According to DFT (PBEsol), ScRhH$_6$ (space group R-3m) has a bulk modulus of 94 GPa. At the HSE06+D3(BJ) level, TiAs$_2$O$_6$Br$_2$ (space group P-3) (remark: doubtful: the cells may differ in a second way, such as a distortion that only some of them made, so their differences needn't come from the stated change) shows a computed smallest direct gap of 3.521 eV. Experiment gives Rh (Fm-3m) a volume of 13.75 Å³/atom (diffraction). At the DFT (PBEsol) level, rhodium (Rh) (space group P6$_3$/mmc) shows a volume of 13.5 Å³ per atom. At the SevenNet-0 (machine-learned potential) level, Sr$_2$CaAg (space group P4mm) shows an energy of formation of -0.16 eV per atom. At the PET-OMat-S (machine-learned potential) level, NbRu$_2$Cu (space group P4/mmm) (remark: without LO-TO splitting) shows a top optical phonon of 216 cm⁻¹. At the GFN1-xTB (tight binding) level, boron nitride (BN) (space group Fmm2) (+5.4% shear strain between [001] and [010]) shows a lowest optical phonon at the zone centre (negative if imaginary) of 636.0 cm⁻¹. At the r2SCAN meta-GGA level, Zn$_6$MgS$_6$Se (space group R3m) shows a hole mass (harmonic mean over directions) of 0.453 m_e. According to MEAM (force field), PtNi3 (space group R-3m) has a lowest optical phonon at the zone centre (negative if imaginary) of 85.18 cm⁻¹. At the r2SCAN+D3(BJ) level, ZrVS$_4$ (space group P2/m) shows a lattice constant a of 5.719 Å, a lattice constant b of 3.488 Å, a lattice constant c of 6.021 Å, a density of 3.738 g/cm³, a mean distance to the nearest neighbour of 2.426 Å and a mean distance from Zr to its 6 nearest neighbours of 2.532 Å. At the r2SCAN+D3(BJ)-ATM level, Ba$_4$SbCl$_5$ (space group Immm) (remark: without LO-TO splitting) shows a top optical phonon of 184 cm⁻¹. At the HSE06 hybrid DFT level, K$_3$Mg$_2$BiO$_6$ (space group C2/m) shows a lattice constant a of 5.561 Å, a lattice constant b of 9.644 Å, a lattice constant c of 6.367 Å, a density of 4.785 g/cm³, a mean distance to the nearest neighbour of 2.266 Å and a β of the conventional cell of 106.8 °. At the HSE06 hybrid DFT level, Sc2CuAgSn2S6 (space group Cm) (remark: doubtful: the cell and its end members may not have kept one structure) shows an energy of mixing from ScCuSnS3 and ScAgSnS3 in the Cmc21 structure of 16.79 meV/atom. At the r2SCAN meta-GGA level, MgCd$_2$Be$_2$Te$_5$ (space group I-4m2) (+1.12% shear strain between [001] and [110]) shows a lowest optical phonon at the zone centre (negative if imaginary) of 31.45 cm⁻¹, a mean electronic relative permittivity of 6.721 and a long-wavelength refractive index (mean over directions) of 2.592. At the r2SCAN meta-GGA level, AuNi2CdN (space group P4/mmm, #123) shows an energy of formation of 0.15 eV per atom. According to BEEF-vdW, TiFePt2 (space group Fmmm) has a volume of 14.8 Å³ per atom. According to HISS, BaSc2O2 (space group I4/mmm) has a density of states within about 0.2 eV of the Fermi level of 0.221 states/eV per atom, a shear modulus (Hill average) of 26.91 GPa, a Young's modulus (Hill average) of 67.10 GPa, an elastic constant C11 of 104.5 GPa, an elastic constant C12 of 18.41 GPa and an elastic constant C13 of 24.14 GPa. At the LC-ωPBE level, Pb4SeTe3 (space group P4/mmm) shows a computed band gap of 4.67 eV. According to r2SCAN+SOC, Li$_2$BaGeSe$_2$S$_2$ (space group Fmm2) has a mean electron mass of 0.43 electron masses. At the r2SCAN meta-GGA level, V$_2$CN (space group P3m1) shows a density of 6.055 g/cm³, a mean distance to the nearest neighbour of 2.046 Å, a lattice constant a of 2.912 Å, a lattice constant c of 14.33 Å and a mean distance from the V site to its 6 nearest neighbours of 2.062 Å. At the PET-MAD-S 1.6 (machine-learned potential) level, BaPdBi$_2$ (space group Cmcm) shows a lowest optical phonon at the zone centre (negative if imaginary) of 19.74 cm⁻¹. At the DFT (PBEsol) level, CaIn$_2$SnO$_6$ (space group R3) (at 12 GPa) shows a volume of 12.1 Å³ per atom. As measured, Zn2GeO4 (R-3) has a volume of 13.41 Å³/atom (diffraction). According to rigid-ion Morse (force field), zinc germanate (Zn$_2$GeO$_4$) (space group I-42d) has a volume of 12.0 Å³ per atom. According to r2SCAN meta-GGA, InAl$_2$Ga$_3$N$_6$ (space group P1) has a mean electron mass of 0.22 electron masses. At the PET-OMAD-S (machine-learned potential) level, Ta$_3$TiC$_2$Sn$_2$ (space group P3m1) shows an energy of formation of -0.56 eV per atom.